[r2SCAN+rVV10] calcite CaCO3 (space group R-3c): cell volume per atom = 12 Å^3/atom; vs observed: volume = 12.27 Å³/atom (diffraction)
[r2SCAN+U] ZnFe2(SeO4)4 (space group P-1, triclinic): ρ_calc = 3.25 g/cm^3, decomposition energy ΔEd (compound minus competing phases) = 29 meV/atom